Formula	Symmetry	Functional	Atomic volume [Å³ per atom]	experiment
orthorhombic Rb₂PdP₂	Cmcm	r²SCAN+rVV10	28	-
MgSe2O5	Pbcn	r²SCAN+rVV10	13	-
monoclinic lithium stannate	C2/c	DFT (r2SCAN)	10	-
WI6	P-31m	rev-vdW-DF2	36	-
orthorhombic Pa₂CS₃	Pccm	r²SCAN+rVV10	19	-
CsK2As7P4	P-1	r²SCAN+rVV10	30	-
orthorhombic PaRu	Cmcm	DFT (r2SCAN)	21	-
SrPd2Si2	I4/mmm	DFT-PBEsol	18	-
tetragonal K₂NaBa₂Bi₃	I-42m	r²SCAN+rVV10	41	-
tetragonal Bi₃O₂S₂Cl	P4/nmm	r²SCAN+rVV10	20	-
rhombohedral Th₂GeN₂Se₂	R-3m	r²SCAN+rVV10	21	-
K3MoO3F3	R3	DFT (r2SCAN)	17	-
α-sodium azide	-	hybrid DFT (HSE06)	15	-
rhombohedral CaHfBr₆	R-3	r²SCAN+rVV10	31	-
orthorhombic YSnSi	Cmcm	DFT (r2SCAN)	23	-
orthorhombic potassium trisulfide	Cmc2₁	DFT (r2SCAN)	27	volume = 27.08 Å³/atom (diffraction)
orthorhombic hydrogen sulfide	Fmm2	hybrid DFT (HSE06)	21	H2S (P42): volume = 15.50 Å³/atom (diffraction)
orthorhombic BeIBr	Pmm2	rev-vdW-DF2	28	-
LuGaSe2	R3m	DFT (r2SCAN)	26	-
monoclinic YPI	C2/m	rev-vdW-DF2	31	-
monoclinic ordered BiI₀.₅Br₀.₅	C2/m	r²SCAN+rVV10	38	-
tetragonal Cd₂SnSiP₄	I-4	r²SCAN+rVV10	23	-
tetragonal AgGaI₄	I-4	r²SCAN+rVV10	38	-
monoclinic LiTaSiO₅	Cc	DFT (r2SCAN)	12	LiTaSiO5 (P21/c): volume = 11.91 Å³/atom (diffraction)